When Mg₄Hg₁₁CrS₁₆ [#121] is calculated with hybrid DFT (HSE06), the theoretical band-gap energy is 1.15 eV.
When V₂RuN [#194] is calculated with DFT (r2SCAN), the theoretical band-gap energy is 0.00 eV.
We ran hybrid DFT (HSE06) on LaLu₃S₆ [#11] and found that its theoretical band-gap energy is 1.81 eV.
We ran DFT (r2SCAN) on CuCdVO₄ [#63] and found that its theoretical band-gap energy is 1.19 eV.
Experiment gives Ga4As3P (alloy, F-43m) a band gap of 1.72 eV (film, photoluminescence). When Ga₄As₃P [#215] is calculated with DD-RSH-CAM with spin-orbit coupling, the theoretical band-gap energy is 1.70 eV.
We ran r2SCANh on perovskite SrBiO₃ and found that its theoretical band-gap energy is 1.36 eV.
When YBiMgSe₄ [#10] is calculated with hybrid DFT (HSE06), the theoretical band-gap energy is 1.67 eV.
We ran r2SCAN+rVV10 on K₂Sn₂S₃ [#199] and found that its theoretical band-gap energy is 1.21 eV.
When MoBe₈Sn₄Si₃P₁₆ [#82] is calculated with hybrid DFT (HSE06), the theoretical band-gap energy is 1.28 eV.
When ZnGaAsS [R3m] is calculated with hybrid DFT (HSE06), the theoretical band-gap energy is 1.84 eV.
When CaZn₇O₈ [#8] is calculated with hybrid DFT (HSE06), the theoretical band-gap energy is 2.79 eV.
We ran hybrid DFT (HSE06) on Mg₂₃Zn₈FeTe₃₂ [#111] and found that its theoretical band-gap energy is 2.73 eV.
We ran B3LYP on Mg₂₆PdSe₂₇ [#225] and found that its theoretical band-gap energy is 1.40 eV.
We ran DFT (r2SCAN) on Hf₁₂TiN₇ [#148] and found that its theoretical band-gap energy is 0.00 eV.
We ran r2SCANh on ThNiSn [#216] and found that its theoretical band-gap energy is 0.79 eV.
When La₁₂Ni₆Pb [#204] is calculated with DFT (r2SCAN), the theoretical band-gap energy is 0.00 eV.
When Sn₁₅SiS₃₂ [#166] is calculated with r2SCANh, the theoretical band-gap energy is 2.03 eV.
When Ba₃Sc₂O₆ [#139] is calculated with hybrid DFT (HSE06), the theoretical band-gap energy is 3.45 eV.
When LaPO [#63] is calculated with hybrid DFT (HSE06), the theoretical band-gap energy is 0.00 eV.
When Sr2OTe [P4/nmm] is calculated with hybrid DFT (HSE06), the theoretical band-gap energy is 2.84 eV.
When MgZn₂Se₃ [#9] is calculated with hybrid DFT (HSE06), the theoretical band-gap energy is 2.73 eV.
When Ca₃₂Ti₇RuN₃₂ [#1] is calculated with r2SCANh, the theoretical band-gap energy is 1.11 eV.
We ran GW (G0W0@r2SCAN) on magnetoplumbite-type calcium hexaaluminate and found that its theoretical band-gap energy is 7.78 eV.
We ran DFT (r2SCAN) on VO (vanadium monoxide) [#59] and found that its theoretical band-gap energy is 1.57 eV.